crystal; space group; case; expt.; method; result
BaSrIrGa; Cm; -; -; r2SCAN; "density of states within about 0.4 eV of the Fermi level 0.786 states/eV per atom; shear modulus (Hill average) 7.23 GPa; Young's modulus (Hill average) 19.77 GPa; Poisson's ratio (Hill average) 0.367; longitudinal speed of sound in a polycrystal 2.448 km/s; transverse speed of sound in a polycrystal 1.121 km/s"
Ba2Pt3Ga; Pmm2; -; -; LDA; density of states within about 0.4 eV of the Fermi level 0.513 states/eV per atom
Hf2TaS2Se4; P3m1; neutral Se_{S} defect (next to 3 Ta), 36-atom cell; -; r2SCAN+D3(BJ); density of states within about 0.4 eV of the Fermi level 0.263 states/eV per atom
D019 Fe3Ge; P63/mmc; -; ordered moment 2 μB (hexagonal kagome, Mn3Sn type, for Fe); LDA; "density of states within about 0.4 eV of the Fermi level 0.956 states/eV per atom; spin polarisation near the Fermi level -26.68 %; largest spin moment on one atom 2.056 μB"
PtCo2RuAl4; I4/mmm; -; -; r2SCAN; "density of states within about 0.4 eV of the Fermi level 0.262 states/eV per atom; spin polarisation near the Fermi level 3.17 %; largest spin moment on one atom 0.711 μB"
Ga5Al3N6P2; Cm; Mg substituting for Al (site 3 of 3), 1 in 6; -; PBEsol; density of states within about 0.4 eV of the Fermi level 0.057 states/eV per atom
A15 W3Si; -; neutral H_{i} defect, 32-atom cell; -; r2SCAN+D3(BJ)+SOC; density of states within about 0.4 eV of the Fermi level 0.404 states/eV per atom
YSi2; P6/mmm; Be substituting for Si, 1 in 16; -; WC; density of states within about 0.4 eV of the Fermi level 0.505 states/eV per atom